Simulation summary

| formula | symmetry | system | method | cell volume per atom [Å3/atom] | expt. |
|---|---|---|---|---|---|
| MgZnO2 | P3m1 | P3m1 order with 33% unlike pairs | MACE-MPA-0 (machine-learned potential) | 12 | - |
| Ti3CoSi4 | Pm | - | MACE-MPA-0 (machine-learned potential) | 14 | - |
| MnFe5 | P2/m | (010) in-plane biaxial strain of +0.5% | PET-OMat-S (machine-learned potential) | 11 | - |
| SrHg2Si2 | Imm2 | - | PBE | 24 | - |
| indium suboxide | Pn-3m | - | PBE+D3(BJ) | 22 | - |
| aleksite (PbBi2S2Te2) | - | - | r2SCAN+rVV10+SOC | 30 | - |
| tetragonal PbTiO3 | P4mm | +1.5% uniaxial strain along [100] | PET-OMAD-S (machine-learned potential) | 13 | unstrained PbTiO3 (P4mm): volume 12.67 Å³/atom (158 K, diffraction) |
| β-tin monosulfide | Cmcm | - | LDA | 22 | SnS (Pnma): volume 24.54 Å³/atom (diffraction) |
| Cu2InAlO4 | P-3m1 | (0001) in-plane biaxial strain of -0.8% | PBEsol | 12 | - |
| manganese | Fm-3m | - | MACE-MPA-0 (machine-learned potential) | 11 | Mn (I-43m): volume 12.20 Å³/atom (diffraction) |
| Fe2CoNiB2 | Pma2 | (001) in-plane biaxial strain of +1% | PBEsol | 9 | - |
| B20 ruthenium monosilicide | - | at 1.5 GPa | PET-OMat-S (machine-learned potential) | 13 | - |
| BaSrNI | R3m | - | PBEsol | 28 | - |
| Ba5Bi3 | P63/mcm | +1% uniaxial deformation along [1-100] | PBEsol | 44 | - |
| In5GaN6 | P3m1 | (0001) in-plane biaxial strain of -1.5% | PET-OMat-S (machine-learned potential) | 15 | - |
| alpha-cesium antimony chloride | P321 | at 2 GPa | SevenNet-0 (machine-learned potential) | 31 | Cs3Sb2Cl9 (P321) at ambient pressure: volume 33.68 Å³/atom (diffraction) |